Calculated properties

| compound | symmetry | case | experiment | functional | remark | result |
|---|---|---|---|---|---|---|
| Mn2AuAl | Pmmm | -0.75% biaxial strain in the (001) plane | - | r2SCAN | - | net magnetic moment μ 1.75 μ_B/atom |
| CoNi2Si6 | P-3m1 | +2.4% uniaxial strain along [0001] | - | LDA | - | DOS within ~0.2 eV of EF 0.193 states/eV per atom |
| O3-type sodium chromium oxide | - | - | - | PBEsol | not the ground state | wavenumber of the lowest-lying optical phonon at the Brillouin zone centre (negative if imaginary) 186.5 1/cm |
| L12 PdAu3 | Pm-3m, #221 | +1.5% [001] uniaxial strain | - | EAM (force field) | - | E_strained − E_unstrained 0.619 meV/atom; uniaxial stress (tension positive) 0.817 GPa |
| ordered GaP0.25As0.75 | Cm, #8 | - | - | GFN1-xTB (tight binding) | - | wavenumber of the lowest-lying optical phonon at the Brillouin zone centre (negative if imaginary) 51.12 1/cm |
| Mo4Nb2N3 | C2/m, #12 | - | - | MACE-MPA-0 (machine-learned potential) | - | wavenumber of the lowest-lying optical phonon at the Brillouin zone centre (negative if imaginary) 82.07 1/cm |
| GeSi5 | I-4m2, #119 | (001) biaxial strain, ε∥ = -2.25%, ε⊥ = 0 | - | HSE06@PBE | - | theoretical lowest direct bandgap 1.225 eV |
| Au2AgGe | Amm2, #38 | - | - | r2SCAN+rVV10 | doubtful: it includes the strain energy of another functional's geometry | E_f 0.11 eV/atom |
| Tl2Ga2SSe3 | P3m1 | - | - | HSE06@PBE | doubtful: the gap is so narrow that the bands may be crossed or inverted | theoretical band gap 0.03 eV |
| Ga3Al | I4/mmm | at 16 GPa | - | PBE | - | DOS within ~0.2 eV of EF 0.379 states/eV per atom |
| potassium chromate(VI) | Cmcm, #63 | - | - | HSEsol | - | theoretical lowest direct bandgap 4.573 eV |
| MoSeTe | P-6m2 | - | - | optB88-vdW | - | wavenumber of the lowest-lying optical phonon at the Brillouin zone centre (negative if imaginary) 16.52 1/cm |
| NbWCr2N2 | P4/nmm, #129 | under biaxial strain of +1.5% in the (100) plane | - | PBE | - | lattice constant c 14.89 Å; density ρ 10.10 g/cm³; avg. NN distance rNN 2.081 Å; smallest first-neighbour distance of nitrogen 1.996 Å; distance from nitrogen to the furthest atom in its first coordination sphere 2.350 Å; strain along the (100) plane normal -1.095 % |
| YSc3Al2N6 | Cm, #8 | -1.5% [001] uniaxial strain | - | PBE | - | distance from scandium to the furthest atom in its first coordination sphere 2.403 Å; ⟨ε⊥⟩ 0.254 % |
| cubic lead hafnium oxide | - | - | PbHfO3 (orthorhombic perovskite, Pbam): bulk modulus = 142 GPa | r2SCAN | - | bulk modulus K 186 GPa |
| Zn2AsBr | P2, #3 | under biaxial strain of +0.8% in the (001) plane | - | PBE+D3(BJ) | - | conduction-band effective mass 0.09 m₀ |
| Ba2CuSe3 | P-6, #174 | at a pressure of 4.5 GPa | - | PBEsol | - | atomic volume 33.3 Å³ per atom |
| Fe6Co2PtNi3 | Pm, #6 | under biaxial strain of -1.2% in the (001) plane | - | PBE | - | atomic volume 11.7 Å³ per atom |
| ZrNb3Si4 | Pm, #6 | - | - | PET-MAD-S 1.6 (machine-learned potential) | without LO-TO splitting | top zone-centre optical mode 451 1/cm |
| SiP | - | sheet, +2% biaxial strain in its plane | - | LDA | - | theoretical band gap 1.50 eV |
| BiP | R3m | - | - | PBE | doubtful: the gap is so narrow that the bands may be crossed or inverted | theoretical lowest direct bandgap 0.270 eV |
| tellurium | Pm-3m, #221 | at a pressure of 4 GPa | Te (P3121) at ambient pressure: volume = 33.94 Å³/atom (diffraction) | LDA | - | atomic volume 29.0 Å³ per atom |
| Na4ReN2S | P4/mmm, #123 | - | - | r2SCAN | - | atomic volume 16.7 Å³ per atom |
| MgCdZn2Si2O8 | C2 | -1.5% biaxial strain in the (010) plane | - | SCAN | doubtful | hole conductivity effective mass (directional harmonic mean) 3.559 m₀ |
| ordered In0.5Al0.5P | P-4m2, #115 | +0.8% [001] uniaxial strain | - | LDA | - | E_strained − E_unstrained 0.309 meV/atom; uniaxial stress (tension positive) 0.563 GPa |
| lacunar spinel V4GaS8 | F-43m, #216 | under uniaxial strain of +2.4% in the [001] direction, other dimensions fixed | - | PBE | doubtful: the average over energy may be far from the value at the Fermi level itself, and can even change the other way | DOS within ~0.4 eV of EF 0.408 states/eV per atom; DOS spin polarization near EF -29.53 % |
| Ti4Ge3C | P-43m, #215 | - | - | PBEsol | - | atomic volume 20.2 Å³ per atom |
| B2 TiCo | Pm-3m, #221 | -1.5% [111] uniaxial strain | - | SCAN | doubtful | DOS within ~0.2 eV of EF 1.427 states/eV per atom; average band velocity magnitude at EF 3.052 10⁵ m/s |
| antimony tritelluride | - | free-standing 2D crystal, under an in-plane biaxial strain of +1% | - | PET-MAD-S 1.6 (machine-learned potential) | - | E_strained − E_unstrained 1.321 meV/atom; mean in-plane stress (σxx + σyy)/2 (negative in compression) 0.671 N/m |
| LiSnO3 | P4mm, #99 | - | - | SevenNet-0 (machine-learned potential) | - | C11 185.4 GPa; C12 48.04 GPa; C13 76.54 GPa; C33 205.7 GPa; C44 -4.07 GPa |
| NaFeCrF6 | P1, #1 | - | - | PBE+U | - | net magnetic moment μ 0.48 μ_B/atom |
| L12 PtCu3 | - | at a pressure of 7.5 GPa | - | PBE | - | atomic volume 12.5 Å³ per atom |